| formula | space group | case | lab value | method | remark | result |
|---|---|---|---|---|---|---|
| Bi$_2$Mo$_3$Zr$_3$ | No. 155 | - | - | DFT-PBE | - | lattice parameter a 7.659 angstrom; length of lattice vector c 9.405 angstrom; density 10.21 g/cm3; average nearest-neighbour interatomic distance 2.785 angstrom |
| Hf2Zr2NbC3N2 | Imm2 | -4.5% biaxial strain in the (100) plane | - | TPSS | - | electronic density of states near the Fermi level (within about 0.2 eV) 0.242 states/eV per atom |
| Ir$_4$TiSc | No. 216 | - | - | PET-MAD-S 1.6 (machine-learned potential) | - | lowest optical phonon frequency at Γ (imaginary shown as negative) -83.34 1/cm |
| ordered Ta$_{0.5}$Nb$_{0.5}$MoNi$_6$ | No. 25 | - | - | MACE-MPA-0 (machine-learned potential) | - | mean atomic volume 12.2 Å³/atom |
| ordered W$_{0.75}$Mo$_{0.25}$O$_3$ | No. 107 | uniaxial [110] strain of +2%, laterally clamped | - | PET-OMat-S (machine-learned potential) | - | energy relative to the unstrained structure 5.962 meV/atom; σ (uniaxial, tension positive) 6.579 GPa |
| cubic perovskite potassium niobium oxide | - | +0.75% (001) biaxial strain | - | PET-OMAD-S (machine-learned potential) | - | energy relative to the unstrained structure 1.922 meV/atom; ⟨σ$_∥$⟩ (tension positive) 3.164 GPa |
| L10 iron platinum | - | +0.5% (001) biaxial strain | unstrained FePt (P4/mmm): volume 13.80 Å³/atom (diffraction) | DFT (LDA) | - | mean atomic volume 13.1 Å³/atom |
| wolframite nickel(II) tungstate | - | +2% axial strain in the [100] direction | - | SevenNet-l3i5 (machine-learned potential) | not the ground state | energy relative to the unstrained structure 1.771 meV/atom; σ (uniaxial, tension positive) 2.542 GPa |